First-principles data

Task: estimate the PBE result for the (110) C1 Hf1 N1 Ti1 surface (space group P4/mmm) (9.0 Å slab).
Answer: DOS within ~0.2 eV of E$_F$ 0.257 states/eV per atom

Q: What does PBE give for a C atom occupying a N lattice site (next to 1 P) in N3 P1 Ti1 (space group Amm2) (on 1 of 18 sublattice sites)?
A: The ΔE$_{sub}$ is 3.38 eV.

Task: estimate the PBE0@PBE result for the (100) surface of GaAl3N4 (space group Pmn21) (6.3 Å film).
Answer: calculated direct band gap 4.531 eV
As measured, Al0.75Ga0.25N (alloy, wurtzite, P63mc) has a band gap of 5.25 eV (film, 300 K, deep-UV photoluminescence).

Task: estimate the PBEsol result for Br1 Cs3 I2 (space group Cmmm).
Answer: lattice parameter a 6.296 Å, unit-cell parameter b 18.72 Å, unit-cell parameter c 4.431 Å, mass per unit volume 4.657 g cm⁻³, average nearest-neighbour interatomic distance 3.779 Å and shortest interatomic distance 3.723 Å

Q: What does PBE give for Ga substituting for Si (6-fold site) in IrPtSi2 (space group P21/m) (25% Ga)?
A: The lattice parameter a is 5.558 Å, the unit-cell parameter b is 3.485 Å, the unit-cell parameter c is 6.283 Å, the ⟨d⟩ from the doped site to its 6 NNs is 2.562 Å and the relative change in volume per atom is 1.929 %.

Q: What does r2SCAN give for the (100) C3 Ge2 Si4 Sn1 surface (space group I$\bar{4}$m2) (6.9 Å slab)?
A: The electron work function is 4.60 eV.

Task: estimate the HSE06@PBE result for the (110) S1 Se1 Sn1 surface (space group Imma) (10.6 Å slab).
Answer: conduction band minimum below the vacuum level 5.02 eV

Task: estimate the PBEsol result for a neutral missing O atom (site 4 of 9) in La5 O9 Y1 (space group Cm) (vs. pure elements, 45 atoms/cell).
Answer: E$_{form}$ 6.50 eV

Q: What does HSE06 give for the (001) ordered Hf$_{0.25}$Zr$_{0.75}$O$_2$ surface (space group Immm) (6.9 Å slab)?
A: The E$_{vac}$ − E$_{VBM}$ is 8.46 eV.

Task: estimate the PBE result for ordered Hf$_{0.5}$Ti$_{0.5}$Ge$_{0.5}$Si$_{1.5}$ (space group C2).
Answer: shortest interatomic distance 2.601 Å

Q: What does PBE give for Cu2 H2 O1 S1 (space group Pm) (biaxially strained by +0.8% in the ordered crystal's own (001) plane)?
A: The lattice parameter a is 4.328 Å, the unit-cell parameter b is 3.790 Å and the unit-cell parameter c is 4.354 Å.

Q: What does LDA give for the (11$\bar{2}$0) delafossite PdCoO$_2$ surface (8.4 Å slab)?
A: The DOS within ~0.2 eV of E$_F$ is 0.505 states/eV per atom.